When a random alloy of Be0.933V0.067Se in F-43m is calculated with HSE06, the computed band gap is 1.81 eV.
When a random mixed crystal of Sc2Ge1.3Si0.7O7 in C2/m, no. 12 is calculated with HSE06, the computed band gap is 6.46 eV.
Experimentally, MgCu2 (Fd-3m) has a band gap of 0 eV (a metal, no gap). We ran r2SCAN on MgCu2 in P6_3/mmc, no. 194 and found that its computed band gap is 0.00 eV.
When Zr2Ir6B in Fm-3m is calculated with r2SCAN, the computed band gap is 0.00 eV.
We ran HSE06 on a random mixed crystal of AlAs0.108P0.892 in F-43m, no. 216 and found that its computed band gap is 2.24 eV.
When a random mixed crystal of Al0.75Fe0.25F3 in R-3c, no. 167 is calculated with HSE06, the computed band gap is 5.63 eV.
We ran HSE06 on a random mixed crystal of Cu2Zn0.375Mg0.625SiS4 in Pmn2_1, no. 31 and found that its computed band gap is 2.84 eV.
When a random alloy of Pb0.364Mg0.636S in Fm-3m is calculated with HSE06, the computed band gap is 2.32 eV.
We ran HSE06 on a random alloy of Cu2CdGeTe0.4Se3.6 in I-42m and found that its computed band gap is 0.83 eV.
When a random mixed crystal of AlTa0.35Nb0.65O4 in C2/m, no. 12 is calculated with HSE06, the computed band gap is 5.22 eV.
When Y6MoO12 in R-3, no. 148 is calculated with r2SCAN, the computed band gap is 2.63 eV.
When a random alloy of SrHf0.875Zr0.125O3 in I4/mcm is calculated with HSE06 (remark: The cell didn't keep the structure that is given, since the atoms of one kind of site moved 0.35 Å together, so its values are those of a distorted form), the computed band gap is 5.71 eV.